Formula, Space group, Method, Atomic volume [Å^3/atom], measured
ZnGa₃Al₄, P4/mmm, DFT (r2SCAN), 16.2, -
GaAl₂C, P6₃/mmc, DFT (r2SCAN), 13.3, -
full-Heusler Fe₂MnSi, -, DFT (r2SCAN), 10.8, volume 10.92 Å³/atom (diffraction)
HfW₂O₈, P2, DFT (r2SCAN), 12.8, -
Tl₃GeTe₃, R3̄, optB88-vdW, 38.7, -
ordered Ta₀.₇₅Nb₀.₂₅Te₂, P3̄m1, r2SCAN+D4, 27.7, -
CsRb₂TlRe₄Te₁₀, R3, r2SCAN+rVV10, 36.4, -
tetragonal BiOI, -, DFT (r2SCAN), 25.7, "volume 24.34 Å³/atom (295 K, diffraction)"
CrRhF₆, P312, r2SCAN+U, 11.2, -
Sr₃Pt₃As₂, R3̄m, hybrid DFT (HSE06), 22.8, -
PdBi₂, I4/mcm, DFT (r2SCAN), 24.5, PdBi2 (I4/mmm): volume 24.46 Å³/atom (diffraction)
Ba3BiN, P63/mmc, DFT (r2SCAN), 34.4, -
SrLaNiO₄, I4mm, r2SCANh, 12.9, -
ordered Zr₀.₅Ti₀.₅N, R3̄m, DFT (r2SCAN), 10.8, -
BiTa3O10, Pmm2, r2SCANh, 14.2, -
Be₄Si₃S₁₀, C222, r2SCAN+rVV10, 17.5, -
CuAl, Pm3̄m, r2SCAN+rVV10, 12.8, CuAl (C2/m): volume 14.03 Å³/atom (diffraction)
NdCrS₃, Pnma, DFT (r2SCAN), 19.2, -
ErIrBe₄, F4̄3m, DFT (r2SCAN), 11.7, -
La₃ThSi₈, C222, DFT (r2SCAN), 21.4, -
Fe₂CrVO₆, R3, r2SCAN+U, 10.1, -
CdGa₂SnP₄, I4̄, r2SCAN+rVV10, 22.4, -
Sr₇LaPt₂, Cmmm, DFT (r2SCAN), 45.0, -
Ta₂AuC, P6₃/mmc, DFT (r2SCAN), 14.7, -
Sr2Sc2Ta3Fe2Co2Sb5S2, I-4m2, DFT (r2SCAN), 20.6, -
LaAsO₄, I4₁/amd, DFT (r2SCAN), 15.0, -
Lu₂NiB₃C₃Bi, R3, DFT (r2SCAN), 14.6, -
LiRhIn2, Fm-3m, DFT (r2SCAN), 16.9, -
TiRuAl₂Si₂, F222, DFT (r2SCAN), 14.1, -
BaCr₂P₂, I4/mmm, DFT (r2SCAN), 20.6, -
NaAl3O6H2, R-3m, DFT (r2SCAN), 8.2, -
Ti₆MnFe₁₄Si₇, R3̄, DFT (r2SCAN), 11.2, -